Cs2AgF4 (Cmce) was studied in DFT-r2SCAN, where its magnetization M equals 0.14 Bohr magnetons per atom. Measurements on Cs2AgF4 (Cmce) find a saturation moment per atom of 0.1143 μB (K2NiF4-type layered perovskite, powder, 5 K, field-magnetization scan). Ba3ScRu2O9 (P-3m1) was studied in DFT-r2SCAN, where its magnetization M equals 0.00 Bohr magnetons per atom. Eu2H3I (P-3m1) was studied in DFT-r2SCAN, where its magnetization M equals 2.33 Bohr magnetons per atom. Within r2SCAN+U+rVV10, Cs3Mo2I9 (P63/mmc) is found to have a magnetization M of 0.00 Bohr magnetons per atom. Within r2SCAN+U, K2NpTaO6 (Fm-3m) is found to have a magnetization M of 0.00 Bohr magnetons per atom. Ba2PdTeO6 (C2/m) was studied in DFT-r2SCAN, where its magnetization M equals 0.00 Bohr magnetons per atom. Within DFT-r2SCAN, ThCrB4 (Pbam) is found to have a magnetization M of 0.00 Bohr magnetons per atom. Within DFT-r2SCAN, CoNiAs2 (P-3m1) is found to have a magnetization M of 0.00 Bohr magnetons per atom. Within DFT-r2SCAN, NbNi14Sb (P4/mmm) is found to have a magnetization M of 0.00 Bohr magnetons per atom. Within DFT-r2SCAN, Rb2Zn3ScF12 (R-3m) is found to have a magnetization M of 0.00 Bohr magnetons per atom. Within DFT-r2SCAN, TiNb14Al (P4/mmm) is found to have a magnetization M of 0.00 Bohr magnetons per atom. NpTa4O12 (I4/mmm) was studied in DFT-r2SCAN, where its magnetization M equals 0.18 Bohr magnetons per atom.